Simulation summary

| formula | symmetry | case | functional | remark | calculated energy band gap [eV] | experiment |
|---|---|---|---|---|---|---|
| O8 Si1 Zr3 | C2/m | - | DFT-PBE | - | 2.40 | - |
| Al1 Lu1 O3 | C2/m | - | r²SCAN+rVV10 | - | 4.83 | - |
| Cd1 Ga5 | P-6m2 | - | DFT-PBEsol | - | 0.00 | - |
| Ag1 O2 | Cmcm | - | DFT-PBE | - | 0.00 | - |
| O3 Pb1 Ti1 | Pm-3m | - | PBE+U | - | 2.05 | - |
| ordered Zr0.6Ti0.4O2 | I4/mmm | at a pressure of 3 GPa | WC | - | 1.41 | - |
| cubic antiperovskite Ba3NAs | - | -0.5% axial strain in the [111] direction | PBE0 | - | 0.85 | - |
| Mo1 Sn2 | P6_222 | - | DFT (LDA) | - | 0.16 | - |
| AlTe | - | sheet | HSE06@PBE | - | 2.11 | - |
| Ba1 Bi1 Sr1 | Imm2 | - | DFT-PBE | - | 0.00 | - |
| Ag3 Cu2 In2 Ni1 | Amm2 | - | DFT-PBE | - | 0.00 | - |
| CdHgSSe | P3m1 | +0.8% uniaxial strain along [0001] | hybrid DFT (HSE06) | - | 0.49 | - |
| 1T-SnSe2 | P-3m1 | - | hybrid DFT (HSE06) | - | 1.00 | band gap = 1.23 eV (piezoreflectance and absorption) |
| O4 Ta1 Ti1 | Pmn2_1 | same cell size and shape as TiVO4 | SCAN | - | 0.00 | - |
| As2 Ga6 P1 Sb3 | Pm | - | hybrid DFT (HSE06) | doubtful: the step to a band edge, which was taken from another method's bands, may not hold here | 0.22 | - |
| WO2 | Fm-3m | at 6 GPa | DFT (LDA) | - | 0.00 | - |
| Cd4S3Se | Pm | - | PBE0 | - | 2.47 | - |
| Al2 Lu1 O6 Y1 | P4/mmm | - | DFT-PBE | - | 2.98 | - |
| Mo1 S1 Te1 | R3m | under biaxial strain of -2.4% in the (0001) plane | HSE06@PBE | - | 0.99 | - |
| Pb4 Se4 Sn1 Te1 | R3m | - | vdW-DF-C09 | - | 0.33 | Pb4 Se4 Sn1 Te1 (alloy, Fm-3m): band gap = 0.14 eV (300 K, handbook value) |
| As3 In4 N1 | R3m | under biaxial strain of -1.2% in the (10-10) plane | DFT-PBE | - | 0.00 | - |
| Hf1 Li2 Mo1 O6 | R3 | under biaxial strain of +0.8% in the (0001) plane | hybrid DFT (HSE06) | - | 4.54 | - |
| Cd2 Mg2 Se1 Te3 | C2 | under biaxial strain of -1% in the (001) plane | HSE06@PBE | - | 2.20 | - |
| La2YAl3O9 | P4/mmm | +1.5% biaxial strain in the (001) plane | HSE06@PBE | - | 4.71 | - |
| ordered AlP0.75As0.25 | Amm2 | +1.2% axial strain in the [010] direction | DFT-PBEsol | - | 1.21 | - |
| InGaAl2N4 | P-42m | +6.75% shear strain between [110] and [001] | DFT-PBEsol | - | 1.76 | - |
| Ge2 Te5 Y2 | P-3m1 | - | hybrid DFT (HSE06) | - | 1.32 | - |
| Ta2O5 | Cmmm | -1.5% biaxial strain in the (001) plane | SCAN | - | 2.55 | unstrained Ta2O5 (Amm2): band gap = 4.0 eV (powder, diffuse reflectance) |
| cubic perovskite KNiF3 | Pm-3m | under biaxial strain of +3% in the (001) plane | DFT-PBE | - | 1.41 | unstrained KNiF3 (cubic perovskite, Pm-3m): band gap = 6.2 eV (approximate value) |
| WMoS4 | P-6m2 | +3% biaxial strain in the (0001) plane | GFN1-xTB (tight binding) | doubtful: it relaxed to a cell whose proportions differ from the given one's by over 8% | 0.39 | unstrained WMoS4 (alloy, P63/mmc): band gap = 1.4 eV (photoluminescence at ambient conditions) |
| Ta2Nb2VN5 | Imm2 | - | TPSS | - | 0.00 | - |
| baddeleyite-type HfO2 | - | - | DFT-PBEsol | - | 4.05 | band gap = 6.0 eV (monoclinic, approximate) |